[DFT-LDA] YHF (space group F-43m), at 8 GPa: volume = 11.5 Å³/atom
[PET-OMAD-S (machine-learned potential)] Mg2YCAs (space group No. 99): volume = 18.1 Å³/atom
[SevenNet-l3i5 (machine-learned potential)] tetragonal yttrium orthoniobate: volume = 12.9 Å³/atom; vs observed: YNbO4 (C2/c): volume 12.22 Å³/atom (diffraction)
[vdW-DF-cx] aluminum indium nitride AlInN2 (space group No. 187): volume = 17.4 Å³/atom
[DFT (PBEsol)] In4PAsSb2 (space group No. 8): volume = 30.5 Å³/atom
[DFT-LDA] manganese(II) molybdate (MnMoO4) (space group No. 65), +1% biaxial strain in the (010) plane: volume = 9.9 Å³/atom; vs observed: unstrained MnMoO4 (C2/m): volume 14.23 Å³/atom (diffraction)
[DFT-LDA] stishovite (silicon(IV) oxide): volume = 7.7 Å³/atom; vs observed: volume 7.75 Å³/atom (diffraction)
[PET-OMat-S+D3(BJ) (machine-learned potential)] cesium rubidium hydride CsRb3H4 (space group No. 221): volume = 27.7 Å³/atom
[r²SCAN+rVV10] CrNbS4 (space group P-6m2), -1.2% biaxial strain in the (0001) plane (remark: doubtful): volume = 17.6 Å³/atom
[PET-OMAD-S (machine-learned potential)] S (space group Pmma) (remark: doubtful: it relaxed to a cell whose proportions differ from the given one's by over 8%): volume = 19.9 Å³/atom; vs observed: S (Fddd): volume 25.76 Å³/atom (298 K, diffraction)
[PET-OMat-S (machine-learned potential)] wurtzite InN (space group P63mc), -1.5% uniaxial strain along [0001]: volume = 16.0 Å³/atom; vs observed: unstrained InN (P63mc): volume 15.39 Å³/atom (diffraction)
[PET-OMat-S (machine-learned potential)] zinc nickel oxide ZnNi3O4 (space group No. 166), +1% biaxial strain in the (0001) plane: volume = 9.7 Å³/atom
[DFT (PBEsol)] wurtzite HgTe (space group P63mc), +0.75% biaxial strain in the (11-20) plane: volume = 35.9 Å³/atom; vs observed: unstrained HgTe (F-43m): volume 34.01 Å³/atom (diffraction)
[DFT-LDA] 2H-tungsten(IV) selenide: volume = 19.6 Å³/atom; vs observed: volume 20.15 Å³/atom (diffraction)
[PBE+U] AgFeSi2O6 (space group No. 15): volume = 11.5 Å³/atom
[PET-OMat-S (machine-learned potential)] CsSrF3 (space group Pm-3m): volume = 22.5 Å³/atom
[DFT (PBE)] BNbC2 (space group No. 156): volume = 10.3 Å³/atom
[SevenNet-l3i5 (machine-learned potential)] zinc indium gallium oxide Zn3InGaO6 (space group No. 160), at 15 GPa: volume = 11.3 Å³/atom
[DFT (PBE)] tungsten ruthenium iridium oxide WRuIr2O8 (space group No. 65), +0.5% biaxial strain in the (010) plane: volume = 11.2 Å³/atom
[PBE+D3(BJ)] MoReSe4 (space group P-6m2), at 1 GPa: volume = 19.0 Å³/atom
[MACE-MPA-0 (machine-learned potential)] TlNbO4 (space group Cmmm): volume = 13.9 Å³/atom
[PBE+D3(BJ)] InGaAsSb (space group R3m), +3.6% biaxial strain in the (0001) plane: volume = 30.4 Å³/atom
[DFT (r2SCAN)] Sn9Si3O16 (space group No. 21): volume = 14.4 Å³/atom
[DFT (PBEsol)] Hf-Au-Ga compound Hf2Au3Ga3 (space group No. 38): volume = 17.3 Å³/atom